Calculated properties

| Formula | Symmetry | System | Theory | Remark | Result | measured |
|---|---|---|---|---|---|---|
| HfCl4 | P2/c | - | r2SCAN+rVV10 | doubtful: it includes the strain energy of another functional's geometry | E_f -2.17 eV atom⁻¹ | formation enthalpy = -239 kcal/mol |
| monoclinic CIrS4 | P21/c, #14 | - | SevenNet-l3i5 (machine-learned potential) | - | polycrystalline shear modulus in the Voigt-Reuss-Hill approximation 22.59 GPa; VRH Young's modulus 54.49 GPa | - |
| monoclinic MoNbS4 | Cm, #8 | Bi substitutional on S (site 1 of 4), substituted fraction x = 1/24 | vdW-DF-cx | - | density of states N(E) averaged over approximately E_F ± 0.4 eV 0.412 states/eV per atom | - |
| triclinic S2Se4Sn3 | P-1, #2 | - | LDA | doubtful: it includes the strain energy of another functional's geometry | E_f -0.39 eV atom⁻¹ | - |
| PbZnSe2 | R3m | - | MS2 | - | hole effective mass (harmonic mean over directions) 0.420 m_e | - |
| AlN(10-10) slab | - | 10.8 Å thin film | PBEsol | - | E_vac − E_VBM 5.70 eV | AlN (P63mc): ionisation energy = 9.5 eV (air-exposed epitaxial film, unchanged after sputter and anneal, synchrotron ARUPS) |
| Al2CO | P-6m2 | (11-20) surface, 3.5 Å film | HSEsol | - | EA 3.02 eV | - |
| Na3AlGeSe | Ima2 | - | PBEsol | - | E_f -0.45 eV atom⁻¹ | - |
| orthorhombic Co2Ge | Pnma, #62 | As substitutional on Ge, 25% As doping | LDA | - | density of states N(E) averaged over approximately E_F ± 0.4 eV 0.976 states/eV per atom; spin polarization around the Fermi energy -28.91 %; total magnetization of the cell 4.077 μB; highest spin magnetic moment among all atomic sites 0.708 μB | - |
| tetragonal BaO6SrZr2 | I-42m, #121 | - | PBE | - | E_f -3.28 eV atom⁻¹ | - |
| ullmannite-type PdSSb | - | - | PBEsol | - | density of states N(E) averaged over approximately E_F ± 0.4 eV 0.402 states/eV per atom | - |
| rhombohedral Bi2Te3 | - | two-dimensional structure, number of layers: 2 | LDA | - | E_vac − E_VBM 5.15 eV | Bi2Te3 (R-3m): ionisation energy = 5.3 eV (photoemission threshold) |
| tetragonal BS4V | I-4, #82 | - | HSE06 | - | calculated smallest valence-to-conduction band gap at the same k-point 1.465 eV | - |
| rhombohedral BiSbSe3 | R3m, #160 | two-dimensional structure, number of layers: 2 | PBE+D3(BJ) | - | nearest-neighbor distance averaged over all atoms 2.862 Å; thickness between the outermost atoms 16.42 Å; average interlayer spacing 9.475 Å | - |
| triclinic BiSbSeTe2 | P1, #1 | neutral antisite Bi on the Se sublattice (3-fold site), 30-atom simulation cell | PBEsol | - | average outward displacement of the defect's nearest neighbors -0.030 Å; max. displacement of host atoms 0.167 Å | - |
| tetragonal HfO6Sr2Zr | I4/m, #87 | La substitutional on Sr, substituted fraction x = 1/6 | r2SCAN | doubtful: it includes the strain energy of another functional's geometry | ΔE_sub 0.90 eV | - |
| β-N4Si3 | P63/m, #176 | - | LDA | doubtful: it includes the strain energy of another functional's geometry | E_f -1.48 eV atom⁻¹ | formation enthalpy = -828 kJ/mol (powder, 298.15 K, fluorine combustion calorimetry) |
| orthorhombic BeS2TeZn2 | Imm2, #44 | neutral antisite Te on the S sublattice (next to 4 Zn), 30-atom host supercell, chemical potentials taken from the elemental phases | PBE | - | defect formation energy 1.02 eV | - |
| rhombohedral LaN5Y4(11-20) slab | R-3m, #166 | 3.5 Å thin film | HSE06+D3(BJ)-ATM | - | calculated E_g 1.44 eV | - |
| rhombohedral Br3CsGe(11-20) slab | R3m, #160 | 16.0 Å thin film | revPBE | - | EA 3.38 eV | - |
| rhombohedral AgClGaSb | R3m, #160 | - | LDA | - | V/N 26.5 Å3/atom | - |
| LaNbO4 | P2/c | - | MACE-MPA-0 (machine-learned potential) | - | V/N 14.1 Å3/atom | LaNbO4 (C2/c): volume = 13.85 Å³/atom (diffraction) |
| rhombohedral PS3Sn | R-3, #148 | two-dimensional structure, 1L | LDA | - | effective mass of electrons 0.81 m_e | - |
| rhombohedral As2BeGe(11-20) slab | R3m, #160 | 5.7 Å thin film | PBE+D3(BJ) | - | density of states N(E) averaged over approximately E_F ± 0.2 eV 0.275 states/eV per atom | - |
| trigonal CdMgO6Zn4 | P3m1, #156 | neutral Zn vacancy (site 3 of 4), 36-atom simulation cell | PBEsol | - | average outward displacement of the defect's nearest neighbors 0.234 Å; max. displacement of host atoms 0.259 Å | - |
| trigonal S3SeZn4(11-20) slab | P3m1, #156 | 7.6 Å thin film | LDA | - | calculated smallest valence-to-conduction band gap at the same k-point 2.525 eV | - |
| trigonal Hg3S2Se3TeZn3 | P31m, #157 | - | PBE | - | B_0 48 GPa | - |
| monoclinic InN4Sc2Y(010) slab | C2/m, #12 | 8.2 Å thin film | PBEsol | - | E_vac − E_VBM 3.55 eV | - |
| MgTa2O6 | Pmn21 | - | PBEsol | - | V/N 11.8 Å3/atom | MgTa2O6 (P42/mnm): volume = 11.38 Å³/atom (diffraction) |
| monoclinic S3SeW2 | C2/m, #12 | two-dimensional structure, number of layers: 2 | PBEsol+D3(BJ) | - | E_vac − E_VBM 5.43 eV | - |
| 2H ε-GaSe | - | two-dimensional structure, number of layers: 4 | HSE06@PBE | - | EA 3.72 eV | GaSe (phase not stated): electron affinity = 3.35 eV |
| rhombohedral BBe2CsF2O3 | R32, #155 | neutral F vacancy, 36-atom simulation cell | HSE06@PBE | - | calculated largest spacing between adjacent energy levels near the Fermi level 5.777 eV; calculated energy of the lowest unoccupied state relative to the highest occupied state 1.366 eV; total magnetization of the cell 1 μB; highest spin magnetic moment among all atomic sites 0.063 μB | undoped BBe2CsF2O3 (R32): optical gap = 8.23 eV (UV absorption edge) |